Simulation summary

calcite calcium carbonate (#167) by r2SCAN => cell volume per atom 12 Å3/atom; vs measured: volume = 12.20 Å³/atom (diffraction)
AlCsTe2 (#122) by HSE06+D3 => cell volume per atom 37 Å3/atom
Ce2AsO2 (P-3m1) by r2SCAN => cell volume per atom 19 Å3/atom
Ta7Hf9N24 (#148) by r2SCAN => cell volume per atom 12 Å3/atom